LiCuSe (space group Pnma); r²SCAN; V/N 16 Å³ per atom
RhMg₅ (space group C2/m); r²SCAN; V/N 19 Å³ per atom
Bi₃La₂Ca₄O₂ (space group I4/mmm); r²SCAN+rVV10; V/N 27 Å³ per atom
ZrMgSc₁₄ (space group Amm2); r²SCAN; V/N 25 Å³ per atom
SnTl₂As₂O₆ (space group P3̄m1); r²SCAN+rVV10; V/N 17 Å³ per atom
Ga₂ScCa (space group P4/mmm); r²SCAN; V/N 21 Å³ per atom
Fe₃Ge₄ (space group C2/m); r²SCAN; V/N 15 Å³ per atom
Ca5MgIn4 (space group P4/mmm); r²SCAN; V/N 29 Å³ per atom
C₁₁H₉NO₂ (space group P1̄); r²SCAN+rVV10; V/N 9 Å³ per atom; vs experiment: volume 9.81 Å³/atom (150 K, diffraction)
Sc2Zn (space group P63/mmc); r²SCAN; V/N 20 Å³ per atom
Cs4PaSe4 (space group I-42m); r²SCAN+rVV10; V/N 44 Å³ per atom
Sc₂LiTe₃ (space group Immm); r²SCAN+rVV10; V/N 25 Å³ per atom
Zr₆Ba₂PCl₁₇ (space group I4/m); r²SCAN+rVV10; V/N 25 Å³ per atom
V₄FeCuO₁₂ (space group C2); r²SCAN+U; V/N 13 Å³ per atom
Ag₂AtF·H₂O (space group P2₁); r²SCAN+rVV10; V/N 16 Å³ per atom
Pd₄LaSr₂Ge₄ (space group Immm); r²SCAN; V/N 22 Å³ per atom